## Bi3AsAl4O12 (space group R3m, #160)
PBE results
volume: 12 Å³/atom

## ordered Mg0.75Zn0.25S (space group R-3m, #166)
PBEsol results
volume: 17 Å³/atom

## Cs2Ge2ICl2Br3 (space group P1, #1)
LDA results
volume: 31 Å³/atom

## chromium tetraboride (space group Pnnm, #58)
PBE results
volume: 7 Å³/atom
measured: CrB4 (Immm): volume 7.45 Å³/atom (diffraction)

## Bi2Sb2Se3Te3 (space group Pm)
PBE+D4 results
volume: 30 Å³/atom

## rock-salt titanium(IV) carbide
PET-MAD-S 1.6 (machine-learned potential) results
volume: 10 Å³/atom
measured: volume 10.13 Å³/atom (diffraction)

## iridium ditelluride (space group C2/m, #12)
r²SCAN results
volume: 24 Å³/atom
measured: IrTe2 (C2): volume 23.77 Å³/atom (100 K, diffraction)

## WTeMoO9 (space group P3m1, #156)
PBE results
volume: 14 Å³/atom

## elpasolite Rb2KCrF6
PBEsol results
volume: 17 Å³/atom
measured: volume 17.14 Å³/atom (diffraction)

## In4GaAs5 (space group Imm2)
SevenNet-0 (machine-learned potential) results
volume: 28 Å³/atom

## Zr5CN4 (space group I4/mmm)
SevenNet-l3i5 (machine-learned potential) results
volume: 12 Å³/atom

## InScAl2O6 (space group P21/c, #14)
r²SCAN+rVV10 results
volume: 11 Å³/atom